DFT results

compound, space group, measured, method, static relative permittivity
H1 Mo1 O2, Pmn2₁, -, "r²SCAN+U, with HSE06's ε∞", 9.7
Cu1 Hg1 I1 Te1, Pmma, -, HSE06+D3, 10.8
Ca1 Cu1 Li1 S4 Si1, P3₁, -, r²SCAN, 12.7
Al2 La8 Lu1 O24 Sc5, P1̄, -, r²SCAN, 29.9
BaTeO3, R3c, "BaTeO3 (phase not stated): static permittivity 10 (ceramic, microwave frequency)", r²SCAN, 13.2
Zn3Ti4Mo3O20, P2/c, -, r²SCANh, 36.7
Cu3 Nb2 O8, P1̄, "static permittivity 15.1 (polycrystal, 95% dense, Hakki-Coleman microwave resonator)", "r²SCAN+U, with HSE06's ε∞", 15.1
O9 Sr3 W2, C2/c, -, r²SCANh, 44.0
ordered Mg₀.₂₅Cd₀.₇₅SiP₂, P1, -, HSEsol, 10.8
Be4 C5 N10 Zn1, P4₂/mmc, -, r²SCANh, 5.8
monoclinic copper(II) niobate, -, "CuNb2O6 (phase not stated): static permittivity 17.1 (ceramic, microwave frequency)", "r²SCAN+U, with HSE06's ε∞", 23.8
platinum(IV) sulfide, R3̄m, -, HSE06+D3, 11.7
ordered Hf₀.₇₅Zr₀.₂₅O₂, P1̄, -, r²SCAN, 21.5
ordered Ba₀.₅Sr₀.₅ZrSe₀.₅S₂.₅, P2₁/m, -, r²SCANh, 23.9
RbTaO3, Fd-3m, "RbTaO3 (Pm-3m): static permittivity 1500 (300 K, LCR meter)", r²SCAN, 84.8
disodium disilicate, P2₁/c, -, r²SCAN, 5.0